DFT results

PdGa2F6 in Fm-3m by TASK => mean electron effective mass 2.38 m_e
GaHS in P-6m2 by rSCAN => calculated band gap 0.0 eV
AlMoNb2 in P42/mmc, on the lattice of V2MoAl by DFT-HSE06 => calculated band gap 0.0 eV
ordered Ba0.5Sr0.5SbO2Cl in Amm2 by DFT-r2SCAN => calculated band gap 3.4 eV
AlFeMnW in F-43m, +2% biaxial strain in the (001) plane by SevenNet-0 (machine-learned potential) => lowest optical phonon at the zone centre (negative if imaginary) 143.2 cm⁻¹
Cd2SeTe in P3m1 by DFT-PBEsol => volume 31 Å³/atom
Fe2Pt in Cmmm by vdW-DF2 => net magnetic moment 1.9 μB/atom
KLiSe6At2 in R3 by DFT-PBEsol => lowest optical phonon at the zone centre (negative if imaginary) -42.51 cm⁻¹
Ba2MnTeO6 in Fm-3m, +0.75% biaxial strain in the (001) plane by DFT-HSE06 (remark: not the ground state) => volume 14 Å³/atom; vs measured: unstrained Ba2MnTeO6 (Fm-3m): volume = 13.91 Å³/atom (diffraction)
B2NP in R3m by DFT (LDA) => volume 8 Å³/atom
Sr4PbTe5 in I4/mmm by r2SCAN+SOC => volume 37 Å³/atom
ordered Na0.5Li0.5AlSe2 in I-4 by PET-OMAD-S+D3(BJ) (machine-learned potential) (remark: doubtful: it relaxed to a cell whose proportions differ from the given one's by over 8%) => lowest optical phonon at the zone centre (negative if imaginary) 54.65 cm⁻¹
indium fluoride in R-3c by DFT-PBEsol (remark: doubtful) => lattice constant a 5.407 Å, lattice constant c 14.44 Å; vs measured: a = 5.419, c = 14.43 Å (VF3 type)
AsCaH in P21/m by DFT-r2SCAN (remark: without LO-TO splitting) => highest zone-center phonon frequency 1995 cm-1
CoSn in P21/m, on the lattice of AuSn by DFT-r2SCAN (remark: without LO-TO splitting) => highest zone-center phonon frequency 251 cm-1
CoMnSe4Zn2 in P-42m, +1.5% uniaxial strain along [001], other dimensions held by DFT-r2SCAN => lowest optical phonon at the zone centre (negative if imaginary) 65.16 cm⁻¹